DFT results

Bi₂LaLiO₇ (space group I4̄m2, #119), [100]–[001] shear strain: +5.4% | r²SCAN (remark: doubtful) | N(E) within ~0.4 eV of EF: 0.079 states/eV per atom
HgPt₂Te₃ (space group P3̄m1, #164) | LAK | N(E) within ~0.4 eV of EF: 0.224 states/eV per atom
V₅Ge₃ (space group I4/mcm, #140), cell parameters taken from Mo₅Ge₃ | GGA-PBE | N(E) within ~0.4 eV of EF: 0.929 states/eV per atom
W3ZrSe8 (space group Pmm2), -1% uniaxial strain along [001] | PBE+D3(BJ) | N(E) within ~0.4 eV of EF: 0.324 states/eV per atom | elastic strain energy: 1.152 meV/atom | uniaxial stress (tension positive): -1.652 GPa
ReVS₂Se₂ (space group P3m1, #156) | PBE+D3(BJ) | N(E) within ~0.4 eV of EF: 0.687 states/eV per atom | spin polarization P close to the Fermi level: -6.86 % | maximum site-projected spin moment: 0.464 μB
Pd₅PtFe₆ (space group P4/mmm, #123) | LDA | N(E) within ~0.4 eV of EF: 0.857 states/eV per atom | spin polarization P close to the Fermi level: -53.37 % | maximum site-projected spin moment: 2.884 μB
TaNbN₂ (space group P6̄m2, #187) | GGA-PBE | N(E) within ~0.4 eV of EF: 0.190 states/eV per atom
Ge₂Sn (space group P3m1, #156), biaxially strained by -2.25% in the (0001) plane | GGA-PBE | N(E) within ~0.4 eV of EF: 0.164 states/eV per atom | average in-plane stress (tensile positive): -2.637 GPa
PdMnGe (space group P6̄2m, #189), ferromagnetic order | revPBE | N(E) within ~0.4 eV of EF: 0.429 states/eV per atom | spin polarization P close to the Fermi level: -42.07 % | maximum site-projected spin moment: 3.468 μB
W₅TaCN₅ (space group P3m1, #156), cell parameters taken from TaNb₅CN₅ | GGA-PBE | N(E) within ~0.4 eV of EF: 0.518 states/eV per atom
In₃B₃N₅P (space group P6̄m2, #187) | LDA | N(E) within ~0.4 eV of EF: 0.264 states/eV per atom
CuInO (space group Cmme, #67) | PW91 | N(E) within ~0.4 eV of EF: 0.157 states/eV per atom
OsMnVZr (space group F4̄3m, #216) | r²SCAN | N(E) within ~0.4 eV of EF: 0.359 states/eV per atom
Ga₈Ca₃ (space group Immm, #71) | GGA-PBEsol | N(E) within ~0.4 eV of EF: 0.351 states/eV per atom
Al₃Ga₃N₅As (space group Cm, #8) | r²SCAN | N(E) within ~0.4 eV of EF: 0.038 states/eV per atom
Al₃B₅N₈ (space group P3m1, #156) | PBE+D3(BJ) | N(E) within ~0.4 eV of EF: 0.189 states/eV per atom
Cr₃WO₈ (space group Cmmm, #65), (001) in-plane biaxial strain of +1.6%, no out-of-plane cell relaxation | GGA-PBE | N(E) within ~0.4 eV of EF: 0.241 states/eV per atom | spin polarization P close to the Fermi level: 86.28 % | maximum site-projected spin moment: 2.740 μB
MoW₂VS₈ (space group P3m1, #156), pressurized to 1.5 GPa | LDA | N(E) within ~0.4 eV of EF: 0.207 states/eV per atom | maximum site-projected spin moment: 0.000 μB
PdFe₂Ru (space group P4/mmm, #123), biaxially strained by -2.4% in the (001) plane | GGA-PBE (remark: doubtful) | N(E) within ~0.4 eV of EF: 1.253 states/eV per atom | maximum site-projected spin moment: 2.958 μB | elastic strain energy: 7.884 meV/atom | average in-plane stress (tensile positive): -3.108 GPa
VTaS₅ (space group C2/m, #12) | GGA-PBE | N(E) within ~0.4 eV of EF: 0.547 states/eV per atom
Ni₂MnSi (space group P4₂/mmc, #131) | LDA (remark: not the ground state; doubtful: the average over energy may be far from the value at the Fermi level itself, and can even change the other way) | N(E) within ~0.4 eV of EF: 0.749 states/eV per atom
Cr6C5 (space group C2/m) | GGA-PBEsol | N(E) within ~0.4 eV of EF: 1.006 states/eV per atom
Fe₃Se₄ (space group C2/m, #12), ferromagnetic (010) planes stacked antiferromagnetically | LDA | N(E) within ~0.4 eV of EF: 0.919 states/eV per atom | maximum site-projected spin moment: 0.001 μB; vs experiment: Fe3Se4 (monoclinic Cr3S4 type, C2/m): ordered moment = 2.89 μB (powder, for Fe, 4.2 K, neutron diffraction)
Ni (space group Fm3̄m, #225), ferromagnetic order | LDA | N(E) within ~0.4 eV of EF: 1.552 states/eV per atom | spin polarization P close to the Fermi level: -64.81 % | maximum site-projected spin moment: 0.638 μB; vs experiment: Ni (Fm-3m): ordered moment = 0.62 μB (for Ni, neutron scattering)
Sn₇Ir₅ (space group I4mm, #107), +1.5% [001] uniaxial strain | GGA-PBE (remark: doubtful) | N(E) within ~0.4 eV of EF: 0.371 states/eV per atom
klockmannite CuSe (space group P63/mmc), -2% uniaxial strain along [0001] | GGA-PBEsol | N(E) within ~0.4 eV of EF: 0.344 states/eV per atom | elastic strain energy: 3.439 meV/atom | uniaxial stress (tension positive): -2.731 GPa
Ti3CrMo2N6 (space group P-6) | LAK | N(E) within ~0.4 eV of EF: 0.224 states/eV per atom | spin polarization P close to the Fermi level: 37.67 % | maximum site-projected spin moment: 1.689 μB
AlV₆SiC₄ (space group P6̄m2, #187) | GGA-PBE | N(E) within ~0.4 eV of EF: 0.587 states/eV per atom
MnCr₂As₃ (space group P3̄m1, #164) | GGA-PBEsol (remark: doubtful: the run may have ended in a false, metastable or unconverged electronic or spin state) | N(E) within ~0.4 eV of EF: 1.198 states/eV per atom | spin polarization P close to the Fermi level: 0.47 % | maximum site-projected spin moment: 2.281 μB
TiVO4 (space group P-421m) | GGA-PBEsol | N(E) within ~0.4 eV of EF: 0.393 states/eV per atom | spin polarization P close to the Fermi level: 80.70 % | maximum site-projected spin moment: 0.720 μB
Ni₄SiGe₃ (space group P2₁/m, #11), biaxially strained by +1.6% in the (010) plane | LDA | N(E) within ~0.4 eV of EF: 0.296 states/eV per atom | elastic strain energy: 2.918 meV/atom | average in-plane stress (tensile positive): 1.688 GPa
Ir₂NbHfO₈ (space group C2/m, #12), +1% [001] uniaxial strain | GGA-PBEsol | N(E) within ~0.4 eV of EF: 0.310 states/eV per atom | elastic strain energy: 0.160 meV/atom | uniaxial stress (tension positive): 0.540 GPa